Calculated properties

When PbBi₂S₄ [Pnma, orthorhombic] is calculated with r2SCAN0 (remark: it relaxed far from the starting structure), the elastic constant C33 is 72.9 GPa, the elastic constant C44 is 31.0 GPa and the elastic constant C66 is 14.5 GPa.
We ran HSE06+D3 on KYbSiS₄ [P2₁, monoclinic] and found that its calculated min. direct gap is 2.16 eV.
When Bi3O4Cl [C2/c] is calculated with r2SCAN+D3, the calculated min. direct gap is 3.03 eV.
When double perovskite Ca₂AlNbO₆ is calculated with HSE06, the formation enthalpy is -3.10 eV/atom.
When gurimite (barium orthovanadate) is calculated with r2SCAN+D4, the highest zone-center phonon frequency with LO-TO splitting is 938 1/cm.
When delafossite PdCrO₂ is calculated with vdW-DF2, Reuss's bound, as under hydrostatic pressure, the compression modulus is 144 GPa.
We ran SCAN on B1 burnt lime and found that its compression modulus is 119 GPa. In the lab, it shows a bulk modulus of 112 GPa (298 K, isothermal).
We ran PBE0 on calcium magnesium orthosilicate olivine and found that its G_iso is 58.9 GPa, its polycrystalline Young's modulus E is 149 GPa, its isotropic Poisson's ratio is 0.270, its elastic constant C11 is 156 GPa, its elastic constant C12 is 76.7 GPa and its elastic constant C13 is 59.3 GPa. Experiment gives it a shear modulus of 55.2 GPa (monticellite (olivine), single crystal, 298 K, isotropic average).
When HfAu₂ [I4/mmm, tetragonal] is calculated with optB88-vdW, the magnetic moment is 0.00 Bohr magnetons per atom.
We ran LDA on LuCo₃B₂ [P6/mmm, hexagonal] and found that its spin magnetic moment μS on the cobalt atom is 0.00 μB.
When perovskite europium(II) titanate [Pm3̄m, cubic] is calculated with PBE, the spin magnetic moment μS on the europium atom is 6.61 μB.
We ran MS2 on Heusler Ni₂TiIn and found that its a-axis lattice constant is 6.045 Å. Experiment gives it a = 6.098 Å (X-ray diffraction).
When indium monoantimonide-I is calculated with PBE0, the mean atomic volume is 34.9 A^3/atom. Experimentally, it has a volume of 33.85 Å³/atom (diffraction).
We ran HISS on Ag2WO4 [Pnn2] (on the r2SCAN structure) and found that its calculated min. direct gap is 3.62 eV. In experiments on Ag2WO4 (Pnn2), the optical gap is 3.22 eV (at an unstated temperature, on a commercial sample).
We ran PBE0 on spinel mercury chromium selenide and found that its Debye temperature θD is 253 K. Experiment gives it a Debye temperature of 540 K (spinel, high temperature range).
When titanium aluminium carbide 312 MAX phase is calculated with LAK, the G_iso is 141 GPa, the polycrystalline Young's modulus E is 330 GPa, the isotropic Poisson's ratio is 0.174, the elastic constant C11 is 380 GPa, the elastic constant C12 is 78.7 GPa and the elastic constant C13 is 70.8 GPa. Measurements on it find a shear modulus of 124 GPa (295 K, pulse-echo ultrasound), a Young's modulus of 289 GPa (MAX phase) and a Poisson's ratio of 0.2.
When cubic double perovskite Ba₂YbTaO₆ is calculated with r2SCAN, the a-axis lattice constant is 8.399 Å. When it is measured, a = 8.39 Å (diffraction).
When α-MnAs [P63/mmc] is calculated with revPBE+D3, the spin magnetic moment μS on the manganese atom is 2.48 μB and the spin magnetic moment μS on the arsenic atom is 0.09 μB. In experiments on it, the ordered moment is 3.4 μB (NiAs type, for Mn) and the ordered moment is 0.23 μB (NiAs type, for As, induced, antiparallel to Mn moment, neutron diffraction).
We ran PBE+D3 on L12 ScAl3 [Pm-3m] and found that its mean atomic volume is 16.6 A^3/atom.
When Ag₂MoI₄O₁₄ [C2/c, monoclinic] is calculated with HSEsol, the formation enthalpy is -0.56 eV/atom.
We ran HSE06 on orthorhombic stannous sulfide [Pnma, orthorhombic] and found that its calculated min. direct gap is 1.69 eV. In the lab, it shows a smallest direct gap of 1.3 eV (orthorhombic, approximate).
When cubic barium difluoride [Fm3̄m, cubic] is calculated with r2SCAN, the mean atomic volume is 19.8 A^3/atom. In the lab, it shows a volume of 19.86 Å³/atom (diffraction).
We ran PBE0 on zinc-blende ZnSe and found that its calculated band gap is 2.97 eV. Measurements on it find a band gap of 2.6 eV (300 K).
When Ru₂VSi [Fm3̄m, cubic] is calculated with r2SCAN (remark: in its own antiferromagnetic order), the magnetic moment is 0.00 Bohr magnetons per atom.
When B32 LiIn is calculated with MS2, the formation enthalpy is -0.29 eV/atom.
When chalcopyrite silver gallium disulfide is calculated with PBE, the formation enthalpy is -0.51 eV/atom. In the lab, AgGaS2 (I-42d) shows a formation enthalpy of -302.8 kJ/mol (298 K, EMF).
When beta-NaFeO2-type zinc germanium dinitride is calculated with PBE+D3, the a-axis lattice constant is 5.467 Å, the lattice parameter b is 6.441 Å and the unit cell dimension c is 5.210 Å. In the lab, ZnGeN2 (Pna21) shows a = 5.467, b = 6.446, c = 5.191 Å (powder XRD, on the paper's own axes).
When α-Ce₃Al is calculated with rVV10, the spin magnetic moment μS on the cerium atom is 0.57 μB.
We ran r2SCAN on RbPb₂Br₅ [I4/mcm, tetragonal] and found that its formation enthalpy is -1.33 eV/atom.
When pyrite cobalt disulphide is calculated with B3LYP, the spin magnetic moment μS on the cobalt atom is 1.03 μB. Experimentally, it has an ordered moment of 0.9 μB (pyrite type, for Co, neutron diffraction and NMR).
We ran r2SCAN+rVV10, corrected for spin-orbit coupling on PbCl2-type ThS2 [Pnma] and found that its formation enthalpy is -2.33 eV/atom. In experiments on it, the formation enthalpy is -626.3 kJ/mol (298 K).
When skutterudite cobalt triarsenide [Im3̄, cubic] (on the r2SCAN structure) is calculated with PBE0, the calculated min. direct gap is 1.23 eV. Experiment gives CoAs3 (Im-3) a band gap of 0.18 eV (polycrystal, approximate, thermal activation, hot-pressed, Hall coefficient vs temperature).